At the HISS level, FePb2 in I4/mcm (remark: doubtful: the result may have an error that comes from the set-up or the analysis) shows a lowest optical phonon at the zone centre (negative if imaginary) of -417.7 cm⁻¹.

According to optPBE-vdW, Nb4C2SeSTe2 in Cm (+1% biaxial strain in the (100) plane) (remark: doubtful) has a density of states within about 0.2 eV of the Fermi level of 0.189 states/eV per atom.

At the DFT (PBEsol) level, Nb2Rh2BiSb in P-4m2 shows a net moment of 0.26 μB per atom.

At the HSE06+D3(BJ) level, Sn3Se4Te2 in P3m1 (at 3 GPa) shows a volume of 24.7 Å³ per atom.

According to rev-vdW-DF2, ZrHfSe2Te2 in P2/m (on the lattice of ZrTiSe2Te2) has a density of states within about 0.2 eV of the Fermi level of 0.221 states/eV per atom.

According to DFT (PBEsol), CaGeSe2 in Pm has a calculated smallest direct gap of 0.780 eV.

At the PET-MAD-S 1.6 (machine-learned potential) level, Zn4SeS2Te in I-4 (-2% biaxial strain in the (100) plane) shows an energy relative to the unstrained cell of 4.357 meV/atom and a mean in-plane stress, positive in tension of -1.645 GPa.

At the DFT (PBEsol) level, K2LaTlI6 in R3 (on the lattice of K2YTlI6) shows a calculated band gap of 2.87 eV.

At the DFT (PBEsol) level, antifluorite Mg2C (+1.5% biaxial strain in the (001) plane) shows a volume of 13.7 Å³ per atom.

According to SevenNet-0 (machine-learned potential), HfTi2IrAu2Al3 in Amm2 (remark: without LO-TO splitting) has a top optical phonon of 337 cm⁻¹.

According to evGW@r2SCAN, In2Al3As2Sb3 in R3m (-4.5% biaxial strain in the (0001) plane) has a calculated smallest direct gap of 1.290 eV.

According to DFT (PBEsol), AgLuZn in P-62m has a calculated band gap of 0.00 eV.

According to DFT (PBEsol), BaSr2Cu6Ga3 in C2/m (remark: doubtful) has a density of states within about 0.4 eV of the Fermi level of 0.539 states/eV per atom.

According to DFT (PBEsol), Sn7Ge4Si in P3m1 has a lowest optical phonon at the zone centre (negative if imaginary) of 25.86 cm⁻¹.

At the HSE12s+SOC level, Co4PtAl5 in P4/mmm shows a volume of 11.6 Å³ per atom.

At the r2SCAN meta-GGA level, Mg4IrAgGe2 in P-6m2 shows a density of 6.206 g/cm³, a mean distance to the nearest neighbour of 2.649 Å, a lattice constant a of 4.388 Å, a lattice constant c of 8.708 Å and a mean distance from the Ag site to its 3 nearest neighbours of 2.533 Å.

At the r2SCAN meta-GGA level, Li3NbSeTe3 in R3m (remark: doubtful) shows a mean electronic relative permittivity of 9.064 and a long-wavelength refractive index (mean over directions) of 3.011.

At the BEEF-vdW level, NbWSe4 in P2/m (on the lattice of NbWS4) shows a density of states within about 0.2 eV of the Fermi level of 0.514 states/eV per atom.

At the DFT (PBEsol) level, V2MnIr3 in P4/mmm shows a calculated band gap of 0.00 eV.

According to PET-OMAD-S (machine-learned potential), Pt2CuAl6 in P-3m1 has a volume of 16.7 Å³ per atom.

According to WC, SrO in P6_3/mmc has a volume of 16.5 Å³ per atom. As measured, SrO (Fm-3m) has a volume of 14.99 Å³/atom (diffraction).

At the r2SCAN meta-GGA level, half-Heusler TiPtGe in F-43m shows a lowest optical phonon at the zone centre (negative if imaginary) of 197.0 cm⁻¹, a mean electronic relative permittivity of 17.45, a long-wavelength refractive index (mean over directions) of 4.177 and a birefringence (extraordinary less ordinary index) of 0.000.

At the GFN1-xTB (tight binding) level, GeSi3 in P-4m2 (at 2 GPa) shows a volume of 22.0 Å³ per atom.

At the MS-B86bl level, CaMnCoP2 in I-4m2 shows a calculated band gap of 0.00 eV.

According to r2SCAN+D3(BJ), Ta2Sn2S7Se in P3m1 (+1.5% uniaxial strain along [11-20], other dimensions held) (remark: without LO-TO splitting) has a top optical phonon of 381 cm⁻¹.

At the DD-RSH-CAM level, 3R-WS2 in R3m (+6.75% shear strain between [11-20] and [0001]) shows a calculated band gap of 1.75 eV. Experiment gives unstrained WS2 (3R, R3m) an optical gap of 2.07 eV.

At the OFR2 level, MnGa4 in Im-3m shows a density of states within about 0.4 eV of the Fermi level of 0.301 states/eV per atom and a largest spin moment on one atom of 1.425 μB. Experimentally, MnGa4 (Im-3m) has an ordered moment of 0.8 μB (for Mn, at 1.5 K, by neutron powder diffraction, on a polycrystal).

At the SCAN level, RhCu3 in Pmmm (remark: doubtful: it includes the strain energy of another functional's geometry) shows an energy of formation of 0.06 eV per atom.

At the DFT-LDA level, Na2HOBr in P2_1/m shows an energy of formation of -1.82 eV per atom.

According to PET-OMat-S+D3(BJ) (machine-learned potential), Mg2SCl2 in R-3m has a lowest optical phonon at the zone centre (negative if imaginary) of 103.1 cm⁻¹, a mean lattice thermal conductivity at 300 K of 6.471 W/(m K), a lattice thermal conductivity across the c axis at 300 K of 9.171 W/(m K), a lattice thermal conductivity along the c axis at 300 K of 1.069 W/(m K) and a mean lattice thermal conductivity at 300 K with a single isotope of each element of 6.612 W/(m K).

At the PET-MAD-S 1.6 (machine-learned potential) level, Hf2Nb4CN5 in P3m1 shows an elastic constant C44 of 158.9 GPa, a Poisson's ratio (Hill average) of 0.297, a longitudinal speed of sound in a polycrystal of 6.271 km/s, a transverse speed of sound in a polycrystal of 3.368 km/s and an elastic Debye temperature of 500.0 K.

According to GFN1-xTB (tight binding), Ag2PbBr4 in C2/m (remark: doubtful: it relaxed to a cell whose proportions differ from the given one's by over 8%) has a volume of 30.2 Å³ per atom.